Simulation summary

Ga5AsSe4 (space group Immm) / DFT (PBEsol) / volume: 19.6 Å³ per atom
NaAgPbSe2 (space group P2/c) / HSE06 hybrid DFT / volume: 28.1 Å³ per atom
CoRu2Ni2 (space group I4mm) / PET-OMat-S (machine-learned potential) / lowest optical phonon at the zone centre (negative if imaginary): 106.8 cm⁻¹
monoclinic CuBS$_{2}$ (space group P2$_{1}$, #4), ε_[001] = +0.75%, uniaxial / DFT-LDA (remark: doubtful) / mean electron mass: 1.01 electron masses
hexagonal MnWN$_{2}$ (space group P6$_{3}$/mmc, #194) / MGGAC / calculated band gap: 0.00 eV
Pt3Fe4 (space group R3) / AM05 / density of states within about 0.2 eV of the Fermi level: 0.814 states/eV per atom / spin polarisation near the Fermi level: -50.16 % / largest spin moment on one atom: 2.822 μB
monoclinic ZrO$_{2}$, strained +1.5% in shear between [010] and [100] / GW (G0W0@r2SCAN) / calculated smallest direct gap: 5.359 eV [experiment: unstrained ZrO2 (monoclinic, P21/c): smallest direct gap 5.3 eV (electron energy loss spectroscopy)]
tetragonal MoCo$_{2}$Ni (space group I$\bar{4}$m2, #119) / r2SCAN-L (remark: doubtful: it includes the strain energy of another functional's geometry) / energy of formation: 0.03 eV per atom
hexagonal Sb$_{3}$Te$_{4}$ (space group P6$_{3}$/m, #176) / PBEsol+D4+SOC (remark: doubtful: it includes the strain energy of another functional's geometry) / energy of formation: 0.11 eV per atom
YSc2GaC (space group P4/mmm), on the lattice of YSc2AlC / DFT (PBEsol) / bulk modulus: 91 GPa
rhombohedral ordered In$_{0.875}$Ga$_{0.125}$P$_{0.625}$Sb$_{0.375}$ (space group R3m, #160), (0001) in-plane biaxial strain of +1.5%, no out-of-plane cell relaxation / HSE06 hybrid DFT / energy relative to the unstrained cell: 5.412 meV/atom / mean in-plane stress, positive in tension: 1.974 GPa
trigonal Cd$_{2}$ZnO$_{3}$ (space group P$\bar{3}$m1, #164) / DFT-LDA (remark: doubtful: it includes the strain energy of another functional's geometry) / energy of formation: -1.24 eV per atom
tetragonal HfZr$_{2}$GeO$_{8}$ (space group I4/mmm, #139) / r2SCAN meta-GGA / onset of strong absorption (10 per μm): 4.731 eV / reflectance at 589 nm: 17.87 % / refractive index at 589 nm: 2.439 / extinction coefficient at 589 nm: 0.228 / refractive index at 193 nm: 2.736 / extinction coefficient at 193 nm: 0.726
tetragonal Ta$_{2}$Cr (space group I4/mmm, #139) / DFT (PBEsol) (remark: without LO-TO splitting) / top optical phonon: 234 cm⁻¹
rhombohedral EuCa$_{6}$ (space group R$\bar{3}$, #148), (0001) plane strained biaxially by -1.2% / DFT (PBEsol) / net moment: 1.06 μB per atom
LiAl2 (space group Fm-3m) / DFT (PBEsol) / density: 1.921 g/cm³ / mean distance to the nearest neighbour: 2.576 Å / lattice constant a: 5.950 Å / mean distance from the Li site to its 8 nearest neighbours: 2.576 Å
orthorhombic CF$_{4}$ (space group Fdd2, #43) / rev-vdW-DF2 (remark: doubtful) / volume: 13.1 Å³ per atom [experiment: CF4 (C2/c): volume 13.28 Å³/atom (diffraction)]
tetragonal Ti$_{2}$Mn$_{2}$VFeAl$_{2}$ (space group P$\bar{4}$m2, #115) / PBEsol+DMFT / largest lasting moment of a d shell in the paramagnet: 2.220 μB / largest instantaneous moment of a d shell: 2.780 μB
orthorhombic Ba$_{4}$NiBiO$_{8}$ (space group Cmmm, #65) / PBEsol+DMFT / largest lasting moment of a d shell in the paramagnet: 0.566 μB / largest instantaneous moment of a d shell: 1.305 μB / mass enhancement of the quasiparticles: 2.180
rhombohedral FeCoPt$_{5}$ (space group R3m, #160), uniaxial ε_[0001] = +1.5%, ε$_{⊥}$ = 0 / EAM (force field) / energy relative to the unstrained cell: 3.231 meV/atom / uniaxial stress, positive in tension: 4.927 GPa
tetragonal TiNi$_{6}$Si (space group P4/mmm, #123) / PET-OMat-S (machine-learned potential) (remark: without LO-TO splitting) / top optical phonon: 307 cm⁻¹
orthorhombic Zn$_{2}$HgS$_{2}$Te (space group Imm2, #44) / DFT (PBEsol) / volume: 23.7 Å³ per atom
tetragonal Au$_{2}$CuSn (space group P4/mmm, #123) / HSE06 hybrid DFT / lowest optical phonon at the zone centre (negative if imaginary): 34.99 cm⁻¹
hexagonal Pd$_{2}$Si$_{3}$ (space group P6$_{3}$/mmc, #194) / r2SCAN meta-GGA (remark: without LO-TO splitting) / top optical phonon: 331 cm⁻¹